{"compound": "RhAl4", "space_group": "I4/m, #87", "method": "PBEsol", "ρ_calc [g/cm^3]": 4.800, "⟨dNN⟩ [Å]": 2.694, "unit-cell parameter a [Å]": 6.156, "c lattice constant [Å]": 3.849, "average distance from the Rh site to its 12 nearest neighbors [Å]": 2.736}
{"compound": "In3As2Sb", "space_group": "P3m1, #156", "method": "PBE", "ρ_calc [g/cm^3]": 5.347, "⟨dNN⟩ [Å]": 2.708, "unit-cell parameter a [Å]": 4.483, "c lattice constant [Å]": 10.99, "average distance from the In site to its 4 nearest neighbors [Å]": 2.748}
{"compound": "In2ScAlN4", "space_group": "Cm, #8", "method": "PBE", "ρ_calc [g/cm^3]": 5.215, "⟨dNN⟩ [Å]": 2.020, "unit-cell parameter a [Å]": 12.55, "length of lattice vector b [Å]": 3.436, "c lattice constant [Å]": 6.013, "conventional-cell β [degrees]": 118.5}
{"compound": "SbAlPAs", "space_group": "Pmn21, #31", "method": "PBEsol", "ρ_calc [g/cm^3]": 4.311, "⟨dNN⟩ [Å]": 2.484, "unit-cell parameter a [Å]": 3.991, "length of lattice vector b [Å]": 8.231, "c lattice constant [Å]": 5.972, "average distance from the Sb site to its 4 nearest neighbors [Å]": 2.763}
{"compound": "In2BAl2N5", "space_group": "R3m, #160", "method": "PBE", "ρ_calc [g/cm^3]": 5.128, "⟨dNN⟩ [Å]": 1.845, "unit-cell parameter a [Å]": 3.203, "c lattice constant [Å]": 39.84, "average distance from the B site to its 4 nearest neighbors [Å]": 1.816}
{"compound": "ScCu2AlO4", "space_group": "P-3m1, #164", "method": "PBEsol", "ρ_calc [g/cm^3]": 4.841, "⟨dNN⟩ [Å]": 1.878, "unit-cell parameter a [Å]": 3.028, "c lattice constant [Å]": 11.36, "average distance from the Al site to its 6 nearest neighbors [Å]": 1.973}
{"compound": "In5P4As", "space_group": "R3m", "method": "PBE", "ρ_calc [g/cm^3]": 4.743, "⟨dNN⟩ [Å]": 2.588, "unit-cell parameter a [Å]": 4.246, "c lattice constant [Å]": 52.01, "average distance from the In site to its 4 nearest neighbors [Å]": 2.600}
{"compound": "TaWCN", "space_group": "R3m, #160", "method": "PBEsol", "ρ_calc [g/cm^3]": 15.20, "⟨dNN⟩ [Å]": 2.136, "unit-cell parameter a [Å]": 3.118, "c lattice constant [Å]": 15.22, "average distance from the W site to its 6 nearest neighbors [Å]": 2.220}
{"compound": "Sc2Bi2S3", "space_group": "R-3m, #166", "method": "PBE+D3(BJ)", "ρ_calc [g/cm^3]": 5.905, "⟨dNN⟩ [Å]": 2.643, "unit-cell parameter a [Å]": 3.579, "c lattice constant [Å]": 45.94, "mean radius of the first coordination shell around the sulfur site [Å]": 2.674}
{"compound": "CoCuSn2", "space_group": "Pnnm, #58", "method": "PBE", "ρ_calc [g/cm^3]": 8.291, "⟨dNN⟩ [Å]": 2.584, "unit-cell parameter a [Å]": 5.076, "length of lattice vector b [Å]": 7.124, "c lattice constant [Å]": 3.987, "average distance from the Co site to its 8 nearest neighbors [Å]": 2.624}
{"compound": "ScAlO3", "space_group": "Imma, #74", "method": "r²SCAN", "ρ_calc [g/cm^3]": 4.197, "⟨dNN⟩ [Å]": 1.914, "unit-cell parameter a [Å]": 5.120, "length of lattice vector b [Å]": 7.393, "c lattice constant [Å]": 5.015, "average distance from the Sc site to its 12 nearest neighbors [Å]": 2.586, "experimental value": "ScAlO3 (perovskite, Pnma): density 4.28 g/cm³"}
{"compound": "TiVCu3Cd3", "space_group": "P4mm, #99", "method": "PBEsol", "ρ_calc [g/cm^3]": 8.384, "⟨dNN⟩ [Å]": 2.596, "unit-cell parameter a [Å]": 4.306, "c lattice constant [Å]": 6.693, "average distance from the Cd site to its 13 nearest neighbors [Å]": 2.937}
{"compound": "HgZnSe2", "space_group": "R-3m, #166", "method": "PBEsol", "ρ_calc [g/cm^3]": 8.568, "⟨dNN⟩ [Å]": 2.693, "unit-cell parameter a [Å]": 3.860, "c lattice constant [Å]": 19.10, "average distance from the Hg site to its 6 nearest neighbors [Å]": 2.841}
{"compound": "Ta3Ir3Ge2Si", "space_group": "P-6, #174", "method": "PBEsol", "ρ_calc [g/cm^3]": 15.72, "⟨dNN⟩ [Å]": 2.503, "unit-cell parameter a [Å]": 6.419, "c lattice constant [Å]": 3.827, "average distance from the Ir site to its 12 nearest neighbors [Å]": 2.786}
{"compound": "AlRe3", "space_group": "Fm-3m", "method": "PBEsol", "ρ_calc [g/cm^3]": 17.00, "⟨dNN⟩ [Å]": 2.649, "unit-cell parameter a [Å]": 6.117, "average distance from the Re site to its 8 nearest neighbors [Å]": 2.649}
{"compound": "B2 CoAl", "space_group": "Pm-3m, #221", "method": "PBEsol", "ρ_calc [g/cm^3]": 6.341, "⟨dNN⟩ [Å]": 2.445, "unit-cell parameter a [Å]": 2.823, "average distance from the Co site to its 8 nearest neighbors [Å]": 2.445, "experimental value": "density 6.14 g/cm³ (B2, from lattice parameters), a = 2.86 Å (CsCl type)"}
{"compound": "NbTiN2Br2", "space_group": "P-6m2", "method": "PBEsol", "ρ_calc [g/cm^3]": 5.143, "⟨dNN⟩ [Å]": 2.156, "unit-cell parameter a [Å]": 3.346, "c lattice constant [Å]": 10.95, "average distance from the Ti site to its 6 nearest neighbors [Å]": 2.565}
{"compound": "CaMg4Mn", "space_group": "P-6m2, #187", "method": "PBE", "ρ_calc [g/cm^3]": 2.166, "unit-cell parameter a [Å]": 5.890, "c lattice constant [Å]": 9.809, "average distance from the Mn site to its 16 nearest neighbors [Å]": 3.496}
{"compound": "CoNiSi2", "space_group": "P4/mmm, #123", "method": "PBEsol", "ρ_calc [g/cm^3]": 6.723, "⟨dNN⟩ [Å]": 2.399, "unit-cell parameter a [Å]": 2.778, "c lattice constant [Å]": 5.561, "average distance from the Ni site to its 14 nearest neighbors [Å]": 2.575}
{"compound": "SrHgO2", "space_group": "Pnma", "method": "r²SCAN", "ρ_calc [g/cm^3]": 8.404, "⟨dNN⟩ [Å]": 2.287, "unit-cell parameter a [Å]": 6.218, "length of lattice vector b [Å]": 3.427, "c lattice constant [Å]": 11.88, "average distance from the Hg site to its 4 nearest neighbors [Å]": 2.314}
{"compound": "LaRu2P2", "space_group": "I4/mmm, #139", "method": "PBEsol", "ρ_calc [g/cm^3]": 7.849, "⟨dNN⟩ [Å]": 2.495, "unit-cell parameter a [Å]": 4.016, "c lattice constant [Å]": 10.57, "average distance from the Ru site to its 4 nearest neighbors [Å]": 2.317, "experimental value": "a = 4.025, c = 10.662 Å (ThCr2Si2-type tetragonal, powder X-ray diffraction)"}
{"compound": "B3AlP4", "space_group": "Cm, #8", "method": "r²SCAN", "ρ_calc [g/cm^3]": 2.776, "⟨dNN⟩ [Å]": 2.013, "unit-cell parameter a [Å]": 11.22, "length of lattice vector b [Å]": 3.347, "c lattice constant [Å]": 5.920, "conventional-cell β [degrees]": 99.44}
{"compound": "LiSc", "space_group": "P4/mmm", "method": "PBEsol", "ρ_calc [g/cm^3]": 1.953, "⟨dNN⟩ [Å]": 3.072, "unit-cell parameter a [Å]": 3.101, "c lattice constant [Å]": 18.36}
{"compound": "CaMgFeH6", "space_group": "F-43m, #216", "system": "(110) plane strained biaxially by +0.75%", "method": "PBEsol", "ρ_calc [g/cm^3]": 2.821, "⟨dNN⟩ [Å]": 1.749, "minimum first-shell coordination distance d_min of Ca [Å]": 2.344, "maximum first-shell bond length around calcium [Å]": 2.370, "ε⊥ (normal to the (110) plane) [%]": -0.417}